## MoWNb (P3m1)
HSE results
calculated energy band gap: 0.0 eV

## silver aluminum sulfide (AgAlS₂) (P-4m2), pressure: 1.5 GPa
r2SCAN+D3(BJ)-ATM results
average volume per atom: 21 Å3/atom
experimental value: AgAlS2 (P3m1) at ambient pressure: volume = 18.14 Å³/atom (diffraction)

## Ta2AgPd3 (Pm)
GGA-PBEsol results
theoretical density: 13.96 g cm⁻³
avg. NN distance r_NN: 2.717 Å
cell parameter a: 4.816 Å
b: 4.602 Å
lattice constant c: 4.862 Å
conventional unit cell angle β: 119.4 deg

## Ni₂ScP₂ (P-3m1)
GGA-PBEsol results
average volume per atom: 14 Å3/atom

## SnGe₂N₄ (Imma)
r²SCAN results
average volume per atom: 11 Å3/atom

## Ta₂CuSb₃ (P-4m2)
LAK results
average DOS within approximately ±0.2 eV of the Fermi level: 0.547 states/eV per atom

## ScInGe₂O₇ (C2)
SevenNet-0+D3(BJ) (machine-learned potential) results
remark: doubtful: the cell is unstable against strain in DFT
isotropic shear modulus μ (Hill approximation): 48.20 GPa
Young's modulus (Voigt–Reuss–Hill average): 129.3 GPa
Poisson's ratio (Voigt–Reuss–Hill average): 0.341
longitudinal sound velocity v_l (polycrystalline): 6.414 km/s
isotropic aggregate V_S: 3.148 km/s
Debye temperature (elastic): 448.3 K

## SrAg2SnSi (I4mm)
PET-OMAD-S (machine-learned potential) results
formation energy per atom: -0.4 eV/atom